At the OFR2 level, RuGe₂ [P4/mmm, tetragonal] shows a volume of 16.0 Å³ per atom.
At the DFT (PBEsol) level, RbYIn₂Br₆ [R3, rhombohedral] shows a volume of 38.1 Å³ per atom.
At the hybrid DFT (HSE06) level, Zr₂AlC MAX phase shows a volume of 17.2 Å³ per atom.
According to PET-MAD-S 1.6 (machine-learned potential), Hf₄ZrN₄ [I4/m, tetragonal] has a volume of 13.0 Å³ per atom.
According to r2SCAN+D3(BJ), C₄H₈N₂OS [P2₁/c, monoclinic] has a volume of 9.6 Å³ per atom. Experiment gives it a volume of 10.29 Å³/atom (298 K, diffraction).
According to rVV10, Cu₂Te [C2/m, monoclinic] has a volume of 19.6 Å³ per atom.
According to DFT (PBEsol), Ti₃Cu₄ [I4/mmm, tetragonal] (-2.4% biaxial strain in the (001) plane) has a volume of 13.1 Å³ per atom. When unstrained Ti3Cu4 (I4/mmm) is measured, the volume is 13.86 Å³/atom (diffraction).
At the r2SCAN+D3(BJ) level, TiPt₂SSe₅ [P3m1, trigonal] (+2% biaxial strain in the (0001) plane) shows a volume of 21.4 Å³ per atom.